Within r2SCAN+U, Ra3Mo2O9 in P63/mmc (nonmagnetic calculation) is found to have a mass density of 7.25 g/cm^3.
Within DFT (r2SCAN), Mg3Si4H4Br6 in P-3m1 is found to have a formation enthalpy of -0.89 eV/atom.
Within RPBE, the (101) surface of ScCoGa in Pnma (remark: on (101), next to Co and Sc) is found to have a dissociative adsorption barrier of gas-phase N2 (RPBE) of 0.06 eV, a ΔE‡(N2* dissociation, RPBE) of 1.04 eV, an ETS for N2 dissociation in RPBE of 0.06 eV and a dissociative chemisorption energy of N2 with fragments on neighbouring sites at the RPBE level of -1.04 eV.
Within GW (G0W0 from r2SCAN), HgMo2Te4 in R-3m (start: r²SCAN) is found to have a calculated energy gap of 0.98 eV.
NiGa2Se4 in P-3m1 was studied in hybrid DFT (HSE06), where its calculated energy gap equals 1.51 eV.
Within DFT (r2SCAN), FeCu2Al2 in I4/mmm (nonmagnetic calculation) is found to have an average volume per atom of 11.9 Å3/atom.
Within DFT (r2SCAN), a (100)-oriented surface of SrLa5Al8Th2O24 in P-4m2 is found to have a work function Φ of 2.67 eV.
Within r2SCAN+rVV10, a (20-1)-oriented surface of Cu2HgSnTeSe3 in Cm is found to have a surface energy γ of 0.49 J m⁻².
Within r2SCAN+U, Y2NiCrO6 in P21/c is found to have a bulk elastic modulus of 192 GPa.
beta-bismuth trioxide was studied in hybrid DFT (HSE06), where its calculated energy gap equals 2.86 eV. Experiment gives it a band gap of 2.58 eV (β, tetragonal).
Within r2SCANh, AgMgGe22O46 in P-1 is found to have a formation enthalpy of -1.76 eV/atom.
Within r2SCANh, yttrium sesquisulfide (Y2S3) in Fddd is found to have a calculated energy gap of 2.77 eV. In experiments on Y2S3 (monoclinic, P21/m), the band gap is 2.58 eV.
Within DFT-PBEsol, Pt2AlGe in P21/c is found to have a magnetic moment of 0.00 Bohr magnetons per atom.
Nitrogen at the oxygen position (N_{O}) in BiGaWO6 in P31c was studied in the study of a defect (r2SCAN, against HSE06's band edges), where its defect formation energy for a midgap Fermi level, minimized over the allowed atomic chemical potentials equals 2.44 eV.
ordered Hf0.2Ti0.8N in R-3m was studied in DFT (r2SCAN), where its modulus of rigidity (G) equals 190 GPa and its modulus of elasticity equals 466 GPa. Measurements on Hf0.2Ti0.8N (alloy, Fm-3m) find a Young's modulus of 447 GPa (film, Berkovich nanoindentation).
Within DFT (r2SCAN), a (01-12)-oriented surface of Zr6Pd16Si7 in R3m is found to have a surface energy γ of 1.61 J m⁻².